Q: What does PET-OMAD-S (machine-learned potential) give for Bi substituting for Ge (site 2 of 2) in Ge3Si5 (Pmm2) (under +1.5% of biaxial strain in the (001) plane, 1 in 12)?
A: The substitution energy E$_{sub}$ is 1.32 eV.

In experiments on SiO2 (P3121), the optical gap is 9.65 eV (low-loss EELS onset).
Q: What does HSE06@PBE give for quartz (silica) (P3$_1$21)?
A: The calculated band gap is 7.54 eV.

Task: estimate the PBEsol result for HfWVC$_3$(11$\bar{2}$0) (P3m1) (4.7 Å film).
Answer: D(E) averaged from about 0.2 eV below to about 0.2 eV above E$_F$ 0.545 states/eV per atom

Task: estimate the HSE06@PBE result for Rb$_4$HCl$_3$(1 1 0) (P4/mmm) (6.5 Å film).
Answer: electron affinity χ 0.80 eV